Comparing methods with experiment: lattice constant c

Ruddlesden-Popper Ba2ZrO4 (I4/mmm): lab: 13.587 Å (diffraction) | calculated: DFT (PBE) 13.58 Å; DFT (r2SCAN) 13.47 Å; hybrid DFT (HSE06) 13.42 Å
DyFeSi (P4/nmm): lab: 6.745 Å (PbFCl type) | calculated: DFT (PBEsol) 6.425 Å
CuB2O4 (I-42d): lab: 5.607 Å (tetragonal); 5.644 Å (tetragonal) | calculated: DFT (PBE) 5.688 Å; DFT (r2SCAN) 5.626 Å; DFT-LDA 5.558 Å
rutile PtO2: lab: 3.13 Å (powder) | calculated: DFT (PBEsol) 3.198 Å; DFT (r2SCAN) 3.193 Å